Computed values

crystal & symmetry & system & method & remark & result & experiment \\
\hline
Bi2 Ge1 S2 Te2 & - & atomically thin sheet, uniaxial strain ε$_{yy}$ = +1.6%, y in-plane and ⊥ shortest lattice vector & WC & doubtful & EA 4.74 eV & - \\
Cr1 O6 V1 W1 & P$\bar{4}$2$_1$m, no. 113 & - & MACE-MPA-0 (machine-learned potential) & - & shear modulus (VRH average) 81.67 GPa; modulus of elasticity (Hill average) 214.6 GPa; C$_{11}$ 231.2 GPa; C$_{12}$ 168.5 GPa; C$_{13}$ 142.4 GPa; C$_{33}$ 387.9 GPa & - \\
ordered Cd$_{0.5}$Hg$_{0.5}$Cl$_2$ & - & atomically thin sheet & HSE & - & valence band maximum below the vacuum level 8.65 eV & - \\
C1 Hf1 Si1 Ti1 & R3m, no. 160 & at 6 gigapascals & PET-MAD-S 1.6 (machine-learned potential) & - & volume 13.8 A^3/atom & - \\
Ca2 Nb1 O6 Ti1 & P4/mmm, no. 123 & lattice parameters set to Sr$_2$TiNbO$_6$ values & GGA-PBE & - & DOS within ~0.2 eV of E$_F$ 0.219 states/eV per atom & - \\
Ge2Si3C5 & P3m1 & - & PET-OMat-S (machine-learned potential) & - & volume 11.1 A^3/atom & - \\
CeFeIrP2 & I-4m2 & on the lattice of CeFeCoP2 & GGA-PBE & - & avg. NN distance r$_{NN}$ 2.411 Å; mean Ir-site bond distance (CN = 4) 2.267 Å & - \\
ordered Mg$_{0.5}$Cd$_{0.5}$O & R$\bar{3}$m, no. 166 & - & GGA-PBEsol & - & volume 11.2 A^3/atom & - \\
Ag2 Co1 F7 Fe1 & Ima2, no. 46 & - & PBE+U & - & max. atomic spin moment m$_s$ 4.400 Bohr magnetons & - \\
ordered In$_{0.5}$Sc$_{0.5}$N & P4/mmm, no. 123 & - & GGA-PBEsol & - & effective mass of electrons 0.09 m₀ & - \\
Al2 Rh1 & P4/mmm, no. 123 & +4.5% [100]/[001] shear strain & PET-OMat-S (machine-learned potential) & without LO-TO splitting & highest phonon wavenumber at q = 0 (without LO–TO splitting) 371 cm⁻¹ & - \\
Ti1 W1 & Cmmm, no. 65 & +3.6% [001] uniaxial strain, lateral dimensions fixed & PET-MAD-S 1.6 (machine-learned potential) & - & frequency of the lowest Γ-point optical mode (negative values denote imaginary frequencies) 132.4 cm⁻¹ & - \\
Sb2 Te3 & R$\bar{3}$m, no. 166 & at 8 gigapascals & PET-MAD-S 1.6+D3(BJ) (machine-learned potential) & without LO-TO splitting & highest phonon wavenumber at q = 0 (without LO–TO splitting) 189 cm⁻¹ & Sb2 Te3 (rhombohedral, R-3m) at ambient pressure: highest zone-centre phonon 165 cm⁻¹ (Raman spectroscopy) \\
spinel FeCr$_2$S$_4$ & - & at 2 gigapascals & GGA-PBE & - & volume 16.9 A^3/atom & FeCr2S4 (Fd-3m) at ambient pressure: volume 17.83 Å³/atom (diffraction) \\
GeBiInTe4 & - & sheet & PBE0 & - & calculated energy band gap 1.40 eV & - \\
Ca2MoFeSi2 & P-4m2 & at 3 GPa & GGA-PBEsol & - & cell length a 3.886 Å; c-axis length 7.424 Å; density ρ 4.268 g/cm³; avg. NN distance r$_{NN}$ 2.625 Å; minimum first-shell distance around Ca 2.928 Å; longest Ca bond length in the first coordination shell 3.200 Å & - \\
hexagonal La2O3 & P-3m1 & - & HSE & - & calculated energy band gap 5.28 eV & band gap 5.4 eV \\
In1 O6 Sc3 & R3, no. 146 & -3.6% axial strain in the [0001] direction & GGA-PBE & - & cell length a 5.467 Å; c-axis length 13.98 Å; density ρ 4.757 g/cm³; avg. NN distance r$_{NN}$ 2.084 Å; minimum first-shell distance around O 2.076 Å; longest O bond length in the first coordination shell 2.294 Å & - \\
ordered AlSe$_{0.5}$S$_{0.5}$ & R3m, no. 160 & - & PBE+D3(BJ) & - & C$_{13}$ 10.15 GPa; C$_{33}$ 36.13 GPa; C$_{44}$ 8.94 GPa; Poisson's ratio (Voigt–Reuss–Hill average) 0.249 & - \\
SnSe2 & - & sheet & HSE03 & - & calculated energy band gap 1.25 eV & - \\
Cd6 S3 Se2 Te1 & Cm, no. 8 & -1.5% [001] uniaxial strain, lateral dimensions fixed & GGA-PBEsol & doubtful: the differences between the cells may be largely numerical noise or rounding & effective mass of electrons 0.08 m₀ & - \\
ordered Mg$_{0.375}$Cd$_{0.125}$Zn$_{0.5}$O & Pm, no. 6 & biaxially strained by +3% in the (001) plane, cell otherwise fixed & GGA-PBE & - & total energy per atom referenced to zero strain 17.71 meV/atom; average in-plane stress (tensile positive) 7.147 GPa & - \\
SiGe & C2/c & - & LAK & doubtful: it includes the strain energy of another functional's geometry & total-energy difference E − E(ordered Pmma) -4.805 meV/atom & - \\
ordered Sn$_{0.5}$Ge$_{0.5}$Se$_{0.25}$Te$_{0.75}$ & - & atomically thin sheet & HSE03 & doubtful: the step to a band edge, which was taken from another method's bands, may not hold here & calculated direct band gap 0.483 eV & - \\
Mg3 Tl2 Zr3 & Amm2, no. 38 & - & LDA & - & DOS within ~0.2 eV of E$_F$ 0.760 states/eV per atom & - \\
K1 La1 O6 Ru2 & Amm2, no. 38 & - & MACE-MPA-0+D3(BJ) (machine-learned potential) & without LO-TO splitting & highest phonon wavenumber at q = 0 (without LO–TO splitting) 606 cm⁻¹ & - \\
O6 Sn1 Ti2 & C2, no. 5 & - & GGA-PBEsol & - & volume 18.5 A^3/atom & - \\
Cl4 Pb1 Sn1 & - & atomically thin sheet, lattice parameters set to PbSnBr$_4$ values & GGA-PBE & - & EA 4.40 eV & - \\
NaLaTi2O6 & P4/mmm & - & r²SCAN & - & cell length a 3.866 Å; c-axis length 7.827 Å; density ρ 5.019 g/cm³; avg. NN distance r$_{NN}$ 2.084 Å; minimum first-shell distance around Na 2.734 Å; longest Na bond length in the first coordination shell 2.842 Å & - \\
Cd1 Mn1 Se2 & Cm, no. 8 & +1.5% axial strain in the [001] direction & GGA-PBEsol & - & volume 25.9 A^3/atom & - \\
MgHgO2 & Amm2 & - & LDA & doubtful: it includes the strain energy of another functional's geometry & formation energy per atom -1.69 eV atom⁻¹ & - \\
Pt2In3Al & Cmmm & -4.5% biaxial strain in the (001) plane & GGA-PBEsol & - & volume 19.5 A^3/atom & - \\